Simulation summary

rVV10 run on Sn₂ZrF₈ [C2/m], Au_Sn defect, sublattice concentration 1/6 finished: lattice parameter a = 10.24 Å, b-axis lattice constant = 7.650 Å, lattice parameter c = 4.979 Å, average bond length at the dopant site (5 nearest neighbors) = 2.348 Å, lattice volume change on a per-atom basis = -1.608 %
r²SCAN run on beta-MoB₂ [R3̄m], Pd_Mo defect, doped with 7.14% palladium finished: lattice parameter a = 3.013 Å, lattice parameter c = 20.96 Å, average bond length at the dopant site (10 nearest neighbors) = 2.408 Å, lattice volume change on a per-atom basis = 0.407 %
HSE06 run on SrAg2S2 [I4/mmm] finished: lattice parameter a = 3.978 Å, lattice parameter c = 13.59 Å, crystal density = 5.672 g/cm³, average nearest-neighbour interatomic distance = 2.795 Å, average distance between S and its 4 nearest neighbours = 2.686 Å
HSE06 run on CsCuBi2S4 [P21/m], Se substituting for S (next to 4 Bi), 1 in 16 (remark: doubtful: the cells may differ in a second way, such as a distortion that only some of them made, so their differences needn't come from the stated change) finished: lattice parameter a = 4.136 Å, b-axis lattice constant = 14.42 Å, lattice parameter c = 7.442 Å, lattice volume change on a per-atom basis = 1.952 %
r²SCAN run on Hf₂Ge [I4/mcm], Sb_Hf defect, sublattice concentration 1/16 finished: lattice parameter a = 6.625 Å, lattice parameter c = 5.283 Å, average bond length at the dopant site (15 nearest neighbors) = 3.252 Å, lattice volume change on a per-atom basis = 0.620 %
HSE06 run on Zn₂Si₂P₃Sb [C2] finished: lattice parameter a = 12.07 Å, b-axis lattice constant = 5.546 Å, lattice parameter c = 5.601 Å, crystal density = 3.978 g/cm³, average nearest-neighbour interatomic distance = 2.325 Å, conventional-cell β = 116.6 degrees
r²SCAN run on Ta₄CoP [P4/mcc], As_P defect, sublattice concentration 1/4 finished: lattice parameter a = 6.133 Å, lattice parameter c = 4.982 Å, average bond length at the dopant site (10 nearest neighbors) = 2.662 Å, lattice volume change on a per-atom basis = 1.095 %
r²SCAN run on Sr₂AgCu₃As₄ [C222], Au_Cu defect (4-fold site), sublattice concentration 1/9 finished: lattice parameter a = 6.167 Å, b-axis lattice constant = 6.205 Å, lattice parameter c = 10.29 Å, average bond length at the dopant site (4 nearest neighbors) = 2.753 Å, lattice volume change on a per-atom basis = 1.164 %
r²SCAN run on Cr₄ZnC₂P [P6̄m2] finished: lattice parameter a = 2.891 Å, lattice parameter c = 11.74 Å
r²SCAN run on SiSn [P3m1] finished: lattice parameter a = 4.248 Å, lattice parameter c = 13.91 Å
r²SCAN run on HfZr₆In [P6̄m2], Ta_Zr defect (site 1 of 2), doped with 5.56% tantalum finished: lattice parameter a = 6.374 Å, lattice parameter c = 5.145 Å, average bond length at the dopant site (12 nearest neighbors) = 3.136 Å, lattice volume change on a per-atom basis = -1.125 %
HSE06 run on Ca4N2BrI [R-3m] finished: lattice parameter a = 3.751 Å, lattice parameter c = 42.55 Å, crystal density = 3.796 g/cm³, average nearest-neighbour interatomic distance = 2.655 Å, minimum interatomic distance = 2.476 Å
r²SCAN run on SrB₂PtO₆ [R3̄], Ge_B defect, doped with 12.5% germanium finished: lattice parameter a = 4.918 Å, lattice parameter c = 16.95 Å, average bond length at the dopant site (3 nearest neighbors) = 1.780 Å, lattice volume change on a per-atom basis = 2.644 %
r²SCAN run on Tl2PbZrS4 [C2/c], Br substituting for S (1-fold site), 12.5% Br finished: lattice parameter a = 16.22 Å, b-axis lattice constant = 8.295 Å, lattice parameter c = 6.749 Å, avg. dopant–NN distance = 2.902 Å, lattice volume change on a per-atom basis = 3.773 %
HSE06 run on Y2ScAlO6 [C2/m], P substituting for O (3-fold site), 1 in 36 finished: lattice parameter a = 9.437 Å, b-axis lattice constant = 5.404 Å, lattice parameter c = 5.396 Å, average bond length at the dopant site (3 nearest neighbors) = 2.431 Å, lattice volume change on a per-atom basis = 2.903 %
GGA-PBEsol run on NdTeCl, (001) film, ≈8-Å-thick layer finished: lattice parameter a = 4.408 Å, average nearest-neighbour interatomic distance = 3.037 Å, thickness t measured between outermost atomic centres = 5.958 Å
r²SCAN run on MoIr2Al [P4/mmm] finished: lattice parameter a = 2.836 Å, lattice parameter c = 7.005 Å, crystal density = 14.95 g/cm³, average nearest-neighbour interatomic distance = 2.622 Å, minimum interatomic distance = 2.580 Å
r²SCAN run on EuGe2-type BaSi₂, Ca_Ba defect, doped with 16.7% calcium finished: lattice parameter a = 4.033 Å, lattice parameter c = 5.311 Å, average bond length at the dopant site (6 nearest neighbors) = 3.199 Å, lattice volume change on a per-atom basis = -2.441 %
r²SCAN run on In₂Ga₃P₂Sb₃ [Cm], Mg_In defect (next to 2 P and 2 Sb), sublattice concentration 1/6 finished: lattice parameter a = 14.10 Å, b-axis lattice constant = 4.205 Å, lattice parameter c = 10.41 Å, average bond length at the dopant site (4 nearest neighbors) = 2.662 Å, lattice volume change on a per-atom basis = -0.608 %
GGA-PBEsol run on Ca₃Ag₂Zn [C2/m], Cd_Ag defect, sublattice concentration 1/8 finished: lattice parameter a = 5.141 Å, b-axis lattice constant = 15.45 Å, lattice parameter c = 3.647 Å, average bond length at the dopant site (8 nearest neighbors) = 3.198 Å, lattice volume change on a per-atom basis = 0.969 %
r²SCAN run on TiNbGaC [P-6m2], Si substituting for C, 25% Si finished: lattice parameter a = 3.056 Å, lattice parameter c = 14.45 Å, average bond length at the dopant site (6 nearest neighbors) = 2.721 Å, lattice volume change on a per-atom basis = 4.770 %
r²SCAN run on RhPd₃ [Pm3̄m] finished: lattice parameter a = 3.880 Å
r²SCAN run on Ti2Sn [P63/mmc], Pd substituting for Sn, 16.7% Pd finished: lattice parameter a = 4.703 Å, lattice parameter c = 5.616 Å, average bond length at the dopant site (11 nearest neighbors) = 2.848 Å, lattice volume change on a per-atom basis = -1.217 %
HSE06 run on PbCd₂STe₂ [P3m1] finished: lattice parameter a = 4.674 Å, lattice parameter c = 11.31 Å, crystal density = 5.583 g/cm³, average nearest-neighbour interatomic distance = 2.749 Å, minimum interatomic distance = 2.558 Å
HSE06 run on Cd₂Hg₂ZnSe₅ [I4̄m2] finished: lattice parameter a = 4.282 Å, lattice parameter c = 30.48 Å, crystal density = 6.455 g/cm³, average nearest-neighbour interatomic distance = 2.613 Å, minimum interatomic distance = 2.511 Å
r²SCAN run on CaBi [P4/mmm] finished: lattice parameter a = 3.752 Å, lattice parameter c = 4.356 Å
r²SCAN run on NaLaC₂O₆ [Pmc2₁], Ba_La defect, sublattice concentration 1/4 finished: lattice parameter a = 5.196 Å, b-axis lattice constant = 6.544 Å, lattice parameter c = 7.317 Å, average bond length at the dopant site (13 nearest neighbors) = 2.871 Å, lattice volume change on a per-atom basis = 3.938 %
HSE06 run on monoclinic InNbO₄, Se_In defect, sublattice concentration 1/4 finished: lattice parameter a = 4.869 Å, b-axis lattice constant = 5.884 Å, lattice parameter c = 5.212 Å, average bond length at the dopant site (6 nearest neighbors) = 2.338 Å, lattice volume change on a per-atom basis = 3.451 %
r²SCAN run on Ca₂RhPdN [P4/mmm], C_N defect, sublattice concentration 1/6 finished: lattice parameter a = 4.972 Å, lattice parameter c = 3.760 Å, average bond length at the dopant site (2 nearest neighbors) = 1.834 Å, lattice volume change on a per-atom basis = 0.735 %
r²SCAN run on Co₃AgCu₂ [P3m1] finished: lattice parameter a = 2.575 Å, lattice parameter c = 12.80 Å, crystal density = 9.303 g/cm³, average nearest-neighbour interatomic distance = 2.498 Å, minimum interatomic distance = 2.408 Å
GGA-PBEsol run on L21 TaCo₂Ga finished: lattice parameter a = 5.876 Å, crystal density = 12.06 g/cm³, average nearest-neighbour interatomic distance = 2.544 Å, average distance between Ta and its 8 nearest neighbours = 2.544 Å; vs measured: a = 5.923 Å (diffraction)
r²SCAN run on La₄BiAs₂Se [P2/m], W_Bi defect, sublattice concentration 1/4 finished: lattice parameter a = 7.683 Å, b-axis lattice constant = 4.425 Å, lattice parameter c = 7.699 Å, average bond length at the dopant site (6 nearest neighbors) = 2.953 Å, lattice volume change on a per-atom basis = -1.002 %